Computed values

Calculations on perovskite-type BLaRh3 with PBEsol yield a lattice constant a of 4.224 Å, a D_calc of 10.10 g cm⁻³, a mean NN distance of 2.287 Å, a minimum first-shell coordination distance d_min of B of 2.112 Å and a longest B bond length in the first coordination shell of 2.112 Å. In the lab, it shows a = 4.252 Å (cubic perovskite, 300 K, powder XRD). Calculations on LaNaO2 (R-3m) (at a pressure of 10 GPa) with PBEsol yield a lattice constant a of 3.606 Å, a unit cell dimension c of 18.94 Å, a D_calc of 4.527 g cm⁻³, a mean NN distance of 2.120 Å and an average nearest-neighbor distance at the 2-coordinate Na site of 2.039 Å. With PBEsol, we obtain for alpha-silicon nitride (biaxially strained by -1.5% in the (11-20) plane) a lattice constant a of 7.708 Å, a unit cell dimension c of 5.551 Å, a D_calc of 3.221 g cm⁻³, a mean NN distance of 1.721 Å, a minimum first-shell coordination distance d_min of Si of 1.710 Å and a longest Si bond length in the first coordination shell of 1.747 Å. As measured, unstrained Si3N4 (α, P31c) has a = 7.818, c = 5.591 Å (single crystal, X-ray diffraction) and a density of 3.2 g/cm³ (300 K). Calculations on Co2Mg9Tm (P6/mmm) with PBE yield a lattice constant a of 9.332 Å and a unit cell dimension c of 3.246 Å. With PBEsol, we obtain for Nb2TiVS8 (Cm) a lattice constant a of 14.30 Å, a cell length b of 4.799 Å, a unit cell dimension c of 7.627 Å, a D_calc of 3.622 g cm⁻³, a mean NN distance of 2.309 Å and a ∠(a, c) of the conventional cell of 108.6 °. Calculations on Ba2MnSO6 (Fm-3m) with PBE+U yield a lattice constant a of 7.954 Å. Calculations on O6RbTlV2 (Pm) with PBE+U yield a lattice constant a of 4.972 Å, a cell length b of 3.333 Å, a unit cell dimension c of 9.947 Å and a ∠(a, c) of the conventional cell of 91.40 °. Calculations on ordered Ga0.75Al0.25P (R3m) (at a pressure of 6 GPa) with PBE yield a lattice constant a of 3.808 Å, a unit cell dimension c of 74.58 Å, a D_calc of 3.830 g cm⁻³, a mean NN distance of 2.330 Å, a minimum first-shell coordination distance d_min of Ga of 2.329 Å and a longest Ga bond length in the first coordination shell of 2.336 Å. With PBEsol, we obtain for In4SbBi3 (Amm2) (+1.6% uniaxial strain along [010]) a lattice constant a of 4.795 Å, a cell length b of 9.976 Å, a unit cell dimension c of 9.670 Å, a D_calc of 8.672 g cm⁻³, a mean NN distance of 3.072 Å and a minimum first-shell coordination distance d_min of Sb of 3.009 Å. Calculations on PdNi3In2 (P-6m2) with PBEsol yield a lattice constant a of 5.040 Å, a unit cell dimension c of 4.307 Å, a D_calc of 8.975 g cm⁻³ and a mean NN distance of 2.531 Å. With PBEsol, we obtain for B8CrMo (C2/m) (+1.6% axial strain in the [010] direction) a lattice constant a of 7.409 Å, a cell length b of 2.935 Å, a unit cell dimension c of 7.387 Å, a D_calc of 4.901 g cm⁻³, a mean NN distance of 1.827 Å and a minimum first-shell coordination distance d_min of B of 1.742 Å. With PBEsol, we obtain for ordered InAs0.6Sb0.4 (I-4m2) (biaxially strained by -0.8% in the (001) plane) a lattice constant a of 4.405 Å, a unit cell dimension c of 31.44 Å, a D_calc of 5.674 g cm⁻³, a mean NN distance of 2.694 Å, a minimum first-shell coordination distance d_min of Sb of 2.783 Å and a longest Sb bond length in the first coordination shell of 2.786 Å. With LDA, we obtain for Al2NAs (Pmn21) (+1% uniaxial strain along [100]) a lattice constant a of 3.479 Å, a cell length b of 7.364 Å, a unit cell dimension c of 4.700 Å, a D_calc of 3.941 g cm⁻³, a mean NN distance of 2.022 Å and a minimum first-shell coordination distance d_min of Al of 1.901 Å. Calculations on CdGeI4 (Pm) (-0.75% axial strain in the [010] direction) with PBE+D3(BJ) yield a lattice constant a of 7.311 Å, a cell length b of 4.204 Å, a unit cell dimension c of 20.64 Å, a D_calc of 5.440 g cm⁻³, a mean NN distance of 2.997 Å and a minimum first-shell coordination distance d_min of I of 2.995 Å. Calculations on Cr3Sc2Si5 (Ibam) with PBE yield a lattice constant a of 9.210 Å, a cell length b of 12.23 Å and a unit cell dimension c of 5.242 Å. Calculations on ordered PbSe0.4Te0.6 (C2/m) (biaxially strained by -0.5% in the (001) plane) with PBEsol yield a lattice constant a of 14.02 Å, a cell length b of 6.296 Å, a unit cell dimension c of 9.975 Å, a D_calc of 8.386 g cm⁻³, a mean NN distance of 3.079 Å and a minimum first-shell coordination distance d_min of Te of 3.148 Å. Calculations on ordered In0.5Ga1.5O3 (R3) (biaxially strained by -1.2% in the (0001) plane) with PBEsol yield a lattice constant a of 5.074 Å, a unit cell dimension c of 13.84 Å, a D_calc of 6.781 g cm⁻³, a mean NN distance of 1.945 Å, a minimum first-shell coordination distance d_min of Ga of 1.918 Å and a longest Ga bond length in the first coordination shell of 2.098 Å. Calculations on NbTi2MoN4 (P4/mmm) with PBEsol yield a lattice constant a of 3.028 Å, a unit cell dimension c of 8.536 Å, a D_calc of 7.228 g cm⁻³, a mean NN distance of 2.115 Å, a minimum first-shell coordination distance d_min of Ti of 2.083 Å and a longest Ti bond length in the first coordination shell of 2.185 Å. Calculations on BLaPt3 (Pm-3m) (at a pressure of 4 GPa) with PBE yield a lattice constant a of 4.393 Å, a D_calc of 14.40 g cm⁻³, a mean NN distance of 2.378 Å and an average nearest-neighbor distance at the 2-coordinate Pt site of 2.196 Å. Calculations on MoPtTe4 (P-6m2) (biaxially strained by +2% in the (0001) plane) with rev-vdW-DF2 yield a lattice constant a of 3.721 Å, a unit cell dimension c of 13.01 Å, a D_calc of 8.531 g cm⁻³, a mean NN distance of 2.742 Å, a minimum first-shell coordination distance d_min of Pt of 2.715 Å and a longest Pt bond length in the first coordination shell of 2.715 Å. Calculations on niobium phosphide (Pnma) (biaxially strained by +1.2% in the (100) plane) with PBEsol yield a lattice constant a of 5.894 Å, a cell length b of 3.335 Å, a unit cell dimension c of 6.526 Å, a D_calc of 6.413 g cm⁻³, a mean NN distance of 2.486 Å and a minimum first-shell coordination distance d_min of Nb of 2.486 Å. Measurements on unstrained NbP (α) find a density of 6.4 g/cm³ (X-ray). Calculations on ordered Cd0.2Hg0.8S (I-4m2) with PBE yield a lattice constant a of 4.239 Å, a unit cell dimension c of 29.87 Å, a D_calc of 6.651 g cm⁻³, a mean NN distance of 2.590 Å, a minimum first-shell coordination distance d_min of S of 2.574 Å and a longest S bond length in the first coordination shell of 2.599 Å. With PBE+U, we obtain for Mg2MnO8Ta2 (C2/c) a lattice constant a of 19.45 Å, a cell length b of 6.034 Å, a unit cell dimension c of 5.222 Å and a ∠(a, c) of the conventional cell of 90.50 °. Calculations on Cd6S3Se2Te (P4/mmm) (at a pressure of 4 GPa) with PBE yield a lattice constant a of 3.960 Å, a unit cell dimension c of 16.77 Å, a D_calc of 6.666 g cm⁻³, a mean NN distance of 2.746 Å, a minimum first-shell coordination distance d_min of S of 2.752 Å and a longest S bond length in the first coordination shell of 2.879 Å. Calculations on GeZr2SiO8 (Cmm2) (Cmm2 order with 60% unlike pairs) with r2SCAN yield a lattice constant a of 6.436 Å, a cell length b of 6.484 Å, a unit cell dimension c of 6.096 Å, a D_calc of 5.368 g cm⁻³ and a mean NN distance of 1.872 Å. With PBE, we obtain for C8Cr7Ru6 (P6/m) a lattice constant a of 9.569 Å and a unit cell dimension c of 2.785 Å. With PBE, we obtain for Sr2RuNbO6 (I4/m) (-3% biaxial strain in the (001) plane) a lattice constant a of 5.476 Å, a unit cell dimension c of 8.241 Å, a D_calc of 6.253 g cm⁻³, a mean NN distance of 2.103 Å, a minimum first-shell coordination distance d_min of Nb of 1.954 Å and a longest Nb bond length in the first coordination shell of 2.039 Å. With PBE+U, we obtain for AgNiO7P2 (Cc) a lattice constant a of 16.51 Å, a cell length b of 4.994 Å, a unit cell dimension c of 8.702 Å and a ∠(a, c) of the conventional cell of 121.6 °. Calculations on ordered Mg0.5Cd0.5Se (P3m1) with PBE yield a lattice constant a of 4.315 Å, a unit cell dimension c of 7.001 Å, a D_calc of 4.334 g cm⁻³ and a mean NN distance of 2.620 Å. Calculations on MnNi4Pd2Pt (Pmmm) with PBE yield a lattice constant a of 3.646 Å, a cell length b of 3.763 Å, a unit cell dimension c of 7.590 Å, a D_calc of 11.12 g cm⁻³ and a mean NN distance of 2.605 Å. With r2SCAN, we obtain for ZrTa2C3 (P-3m1) a lattice constant a of 3.206 Å, a unit cell dimension c of 7.871 Å, a D_calc of 11.59 g cm⁻³, a mean NN distance of 2.252 Å, a minimum first-shell coordination distance d_min of Ta of 2.234 Å and a longest Ta bond length in the first coordination shell of 2.248 Å. Calculations on Y2PdInSn4 (P4/mmm) (+3% uniaxial strain along [110]) with PBEsol yield a lattice constant a of 4.646 Å, a unit cell dimension c of 8.573 Å, a D_calc of 7.848 g cm⁻³, a mean NN distance of 3.106 Å, a minimum first-shell coordination distance d_min of Y of 3.068 Å and a longest Y bond length in the first coordination shell of 3.351 Å.